Computed values

DFT-HSE06 predicts that ZnSn5 in Cmmm (remark: without LO-TO splitting) has a highest optical phonon frequency at Γ of 129 cm-1.
DFT-PBEsol gives BeZnTeS in No. 8 an orientationally averaged electronic relative permittivity εr,∞ of 7.358 and an orientationally averaged refractive index in the long-wavelength limit of 2.713.
DFT-PBEsol predicts that Ti6O in No. 162 has an a-axis length of 5.052 angstrom, a unit-cell edge length c of 4.691 angstrom, a D_calc of 4.857 g/cm^3 and a ⟨dNN⟩ of 2.070 angstrom. In experiments on it, a = 5.13, c = 4.74 Å (diffraction).
DFT-PBEsol gives CdInAlSe4 in No. 82 a conduction-band effective mass of 0.15 m_e.
MACE-MPA-0 (machine-learned potential) predicts that ordered Cs0.75Rb0.25CN in No. 42 has a volume of 29.8 A^3/atom.
SevenNet-l3i5 (machine-learned potential) gives FeGaGe in F-43m (remark: without LO-TO splitting) a highest optical phonon frequency at Γ of 194 cm-1.
GW (G₀W₀@PBE) predicts that CaC2 in No. 136 has a computed direct band gap of 4.535 eV.
r2SCAN+rVV10 predicts that 4H-SnS2 in P63mc has a volume of 23.0 A^3/atom.
DFT-HSE06 predicts that B2NP in No. 122 ((001) in-plane biaxial strain of -3.6%) has a computed band gap Eg of 2.97 eV.
DFT-PBEsol predicts that Sc2Se in No. 186 (fixed Sc2S cell) has an average DOS within approximately ±0.2 eV of the Fermi level of 0.858 states/eV per atom.
DFT-PBEsol gives Sn2CuIn in P4/mmm a B0 of 62 GPa.
PET-OMat-S (machine-learned potential) gives Na2LaBiTe2S2 in No. 10 a formation energy of -1.11 eV per atom.
DFT-HSE06 predicts that LaAuSe2 in No. 12 has a computed direct band gap of 1.994 eV.
DFT-PBEsol gives MgAl2SiO6 in No. 148 a static relative permittivity of 9.9.
DFT-r2SCAN gives W4RhAl5 in P4/m a D_calc of 10.90 g/cm^3, a ⟨dNN⟩ of 2.610 angstrom, an a-axis length of 7.245 angstrom, a unit-cell edge length c of 2.825 angstrom and a mean distance between the tungsten site and the 8 closest atoms of 2.749 angstrom.
DFT-PBEsol gives Ba2NiGe in Cm an average DOS within approximately ±0.4 eV of the Fermi level of 0.843 states/eV per atom.